* orthorhombic In3P2As [Imm2]: GGA-PBE lattice parameter a 4.269 Å, cell length b 12.80 Å, unit-cell parameter c 6.029 Å, density ρ 4.852 g/cm3, average distance from each atom to its closest neighbor 2.595 Å
* trigonal Ru3PtNi3Ge4 [P3m1]: GGA-PBEsol lattice parameter a 4.010 Å, unit-cell parameter c 10.84 Å, density ρ 10.62 g/cm3, average distance from each atom to its closest neighbor 2.415 Å, shortest Ge–X distance (X in the first shell) 2.316 Å, longest Ge bond length in the first coordination shell 2.823 Å
* monoclinic HfSi2N4 [Pm], uniaxial [010] strain of -1%: LDA lattice parameter a 7.707 Å, cell length b 3.013 Å, unit-cell parameter c 7.779 Å, density ρ 5.857 g/cm3, average distance from each atom to its closest neighbor 1.778 Å, shortest Si–X distance (X in the first shell) 1.699 Å
* HInO2 [Pa-3]: GGA-PBEsol lattice parameter a 5.325 Å, density ρ 6.502 g/cm3, average distance from each atom to its closest neighbor 1.458 Å; vs experimental value: a = 5.315 Å (powder, X-ray diffraction); HInO2 (Pmn21): density = 6.25 g/cm³ (X-ray density)
* tetragonal Pt6AgIn [P4/mmm], (110) in-plane biaxial strain of +2%: r²SCAN lattice parameter a 4.008 Å, unit-cell parameter c 8.110 Å, density ρ 17.77 g/cm3, average distance from each atom to its closest neighbor 2.777 Å, shortest Ag–X distance (X in the first shell) 2.777 Å, longest Ag bond length in the first coordination shell 2.890 Å
* orthorhombic TaVO5 [Pmn2_1]: GGA-PBE lattice parameter a 3.764 Å, cell length b 3.965 Å, unit-cell parameter c 12.51 Å, density ρ 5.548 g/cm3, average distance from each atom to its closest neighbor 1.796 Å
* tetragonal Al2Cu [I4/mcm], 9 GPa: GGA-PBEsol lattice parameter a 5.853 Å, unit-cell parameter c 4.712 Å, density ρ 4.835 g/cm3, average distance from each atom to its closest neighbor 2.451 Å; vs experimental value: Al2Cu (I4/mcm) at ambient pressure: density = 4.35 g/cm³; Al2Cu (tetragonal, I4/mcm) at ambient pressure: a = 6.052, c = 4.878 Å
* Bi [P4/nmm]: GGA-PBEsol lattice parameter a 4.543 Å, unit-cell parameter c 3.224 Å, density ρ 10.43 g/cm3, average distance from each atom to its closest neighbor 3.224 Å, shortest Bi–X distance (X in the first shell) 3.224 Å, longest Bi bond length in the first coordination shell 3.224 Å; vs experimental value: Bi (R-3m): density = 9.78 g/cm³ (printed as specific gravity)
* tetragonal Ca2TiZrO6 [P4/mmm], 8 GPa: r²SCAN lattice parameter a 5.550 Å, unit-cell parameter c 3.959 Å, density ρ 4.293 g/cm3, average distance from each atom to its closest neighbor 2.098 Å, shortest Zr–X distance (X in the first shell) 1.979 Å, longest Zr bond length in the first coordination shell 2.026 Å
* trigonal Y3Sc2AlN6 [P3m1], ordered P3m1 structure with 14% unlike-atom pairs: GGA-PBE lattice parameter a 3.300 Å, unit-cell parameter c 16.05 Å, density ρ 5.130 g/cm3, average distance from each atom to its closest neighbor 2.312 Å
* orthorhombic MoFeB [Fmmm], (001) in-plane biaxial strain of +3%: GGA-PBE lattice parameter a 4.678 Å, cell length b 7.714 Å, unit-cell parameter c 7.493 Å, density ρ 7.988 g/cm3, average distance from each atom to its closest neighbor 2.305 Å, shortest Fe–X distance (X in the first shell) 2.320 Å
* orthorhombic CoNi2Si6 [Immm], (001) in-plane biaxial strain of -1.6%: LDA lattice parameter a 3.699 Å, cell length b 5.237 Å, unit-cell parameter c 11.40 Å, density ρ 5.185 g/cm3, average distance from each atom to its closest neighbor 2.275 Å, shortest Ni–X distance (X in the first shell) 2.279 Å
* O1-CoO2: rev-vdW-DF2 lattice parameter a 2.806 Å, unit-cell parameter c 4.183 Å, density ρ 5.295 g/cm3, average distance from each atom to its closest neighbor 1.867 Å; vs experimental value: a = 2.822, c = 4.29 Å (powder, in situ X-ray diffraction)
* orthorhombic Nb7MoN8 [Pmm2]: GGA-PBE lattice parameter a 2.972 Å, cell length b 11.13 Å, unit-cell parameter c 5.145 Å, density ρ 8.374 g/cm3, average distance from each atom to its closest neighbor 2.199 Å, shortest N–X distance (X in the first shell) 2.182 Å
* monoclinic InGa2Al2As5 [Cm], uniaxial [010] strain of +1%: GGA-PBE lattice parameter a 13.65 Å, cell length b 4.165 Å, unit-cell parameter c 10.09 Å, density ρ 4.550 g/cm3, average distance from each atom to its closest neighbor 2.502 Å, shortest As–X distance (X in the first shell) 2.472 Å
* cubic Y3Ni6Si2 [Im-3m]: GGA-PBE lattice parameter a 8.766 Å
* orthorhombic AlB6N7 [Fmm2], 2 GPa: r2SCAN+D3(BJ) lattice parameter a 6.200 Å, cell length b 18.24 Å, unit-cell parameter c 4.435 Å, density ρ 2.515 g/cm3, average distance from each atom to its closest neighbor 1.459 Å, shortest Al–X distance (X in the first shell) 1.731 Å
* monoclinic PbCdSnTe3 [Cm], uniaxial [100] strain of +3%: GGA-PBEsol lattice parameter a 19.86 Å, cell length b 4.413 Å, unit-cell parameter c 8.783 Å, density ρ 7.322 g/cm3, average distance from each atom to its closest neighbor 3.053 Å, shortest Sn–X distance (X in the first shell) 3.067 Å
* Ni2Ge [Pnma], -3% biaxial strain in the (100) plane: GGA-PBE lattice parameter a 5.442 Å, cell length b 3.717 Å, unit-cell parameter c 7.060 Å, density ρ 8.840 g/cm3, average distance from each atom to its closest neighbor 2.348 Å, shortest Ge–X distance (X in the first shell) 2.308 Å
* Cu2OSe [P-4m2], +0.8% biaxial strain in the (001) plane: GGA-PBE lattice parameter a 3.278 Å, unit-cell parameter c 5.848 Å, density ρ 5.866 g/cm3, average distance from each atom to its closest neighbor 2.108 Å, shortest Cu–X distance (X in the first shell) 2.009 Å, longest Cu bond length in the first coordination shell 2.009 Å
* orthorhombic AuZn2Sn2 [Ccc2]: GGA-PBE lattice parameter a 6.085 Å, cell length b 11.90 Å, unit-cell parameter c 6.097 Å, density ρ 8.506 g/cm3, average distance from each atom to its closest neighbor 2.742 Å, shortest Au–X distance (X in the first shell) 2.706 Å
* monoclinic CsHSO4, (100) in-plane biaxial strain of -0.5%: GGA-PBE lattice parameter a 8.419 Å, cell length b 5.955 Å, unit-cell parameter c 11.25 Å, density ρ 3.121 g/cm3, average distance from each atom to its closest neighbor 1.585 Å, shortest O–X distance (X in the first shell) 1.030 Å; vs experimental value: CsHSO4 (P21/c): a = 8.214, b = 5.809, c = 10.984 Å (296 K, X-ray diffraction, on the paper's own axes); unstrained CsHSO4 (P21/c): density = 3.352 g/cm³ (289 K)
* fcc Ca [Fm-3m]: GGA-PBE lattice parameter a 5.525 Å, density ρ 1.578 g/cm3, average distance from each atom to its closest neighbor 3.907 Å, shortest Ca–X distance (X in the first shell) 3.907 Å, longest Ca bond length in the first coordination shell 3.907 Å; vs experimental value: a = 5.56 Å (fcc, X-ray diffraction), density = 1.55 g/cm³ (α, 300 K)
* trigonal GaAlBN3 [P3m1]: GGA-PBE lattice parameter a 2.995 Å, unit-cell parameter c 7.323 Å, density ρ 4.365 g/cm3, average distance from each atom to its closest neighbor 1.739 Å
* HfZr2N3 [I4/mmm], -1.6% uniaxial strain along [001]: GGA-PBEsol lattice parameter a 3.215 Å, unit-cell parameter c 13.38 Å, density ρ 9.675 g/cm3, average distance from each atom to its closest neighbor 2.218 Å, shortest Hf–X distance (X in the first shell) 2.183 Å, longest Hf bond length in the first coordination shell 2.273 Å
* tetragonal Pb2CdSn3Te6 [P4/mmm], uniaxial [110] strain of +1%: GGA-PBEsol lattice parameter a 4.473 Å, unit-cell parameter c 18.78 Å, density ρ 7.284 g/cm3, average distance from each atom to its closest neighbor 3.078 Å, shortest Sn–X distance (X in the first shell) 3.050 Å, longest Sn bond length in the first coordination shell 3.184 Å
* tetragonal Sr2Ti2O5Te [I422], 2 GPa: GGA-PBEsol lattice parameter a 5.636 Å, unit-cell parameter c 9.171 Å, density ρ 5.456 g/cm3, average distance from each atom to its closest neighbor 2.232 Å, mean Ti-site bond distance (CN = 5) 2.017 Å
* tetragonal YAgTe2 [P-42_1m], uniaxial [110] strain of +2%: GGA-PBEsol lattice parameter a 7.006 Å, unit-cell parameter c 4.633 Å, density ρ 6.601 g/cm3, average distance from each atom to its closest neighbor 2.894 Å, shortest Y–X distance (X in the first shell) 2.965 Å, longest Y bond length in the first coordination shell 3.156 Å; vs experimental value: unstrained YAgTe2 (tetragonal, AgGdTe2 type, P-421m): density = 6.45 g/cm³ (X-ray); unstrained YAgTe2 (low-temperature tetragonal, P-421m): a = 7.149, c = 4.593 Å (powder XRD)
* MnS [P63/mmc], at 5 GPa: GGA-PBE lattice parameter a 3.394 Å, unit-cell parameter c 5.802 Å, density ρ 4.991 g/cm3, average distance from each atom to its closest neighbor 2.438 Å, shortest S–X distance (X in the first shell) 2.438 Å, longest S bond length in the first coordination shell 2.438 Å; vs experimental value: MnS (α, Fm-3m) at ambient pressure: density = 3.99 g/cm³ (pycnometry)
* trigonal NbMoSe3Te [P3m1], (0001) in-plane biaxial strain of +1%: r2SCAN+D3(BJ) lattice parameter a 3.464 Å, unit-cell parameter c 13.18 Å, density ρ 6.710 g/cm3, average distance from each atom to its closest neighbor 2.604 Å, shortest Te–X distance (X in the first shell) 2.782 Å, longest Te bond length in the first coordination shell 2.782 Å
* tetragonal LaNiBN [P4/nmm], (110) in-plane biaxial strain of +0.8%: GGA-PBEsol lattice parameter a 3.709 Å, unit-cell parameter c 7.428 Å, density ρ 7.230 g/cm3, average distance from each atom to its closest neighbor 1.888 Å, shortest Ni–X distance (X in the first shell) 2.132 Å, longest Ni bond length in the first coordination shell 2.132 Å; vs experimental value: unstrained LaNiBN (P4/nmm): a = 3.72, c = 7.59 Å
* monoclinic HfPtS2Te2 [Pm], (001) in-plane biaxial strain of -2%: rev-vdW-DF2 lattice parameter a 6.065 Å, cell length b 3.685 Å, unit-cell parameter c 6.334 Å, density ρ 8.128 g/cm3, average distance from each atom to its closest neighbor 2.544 Å, shortest S–X distance (X in the first shell) 2.462 Å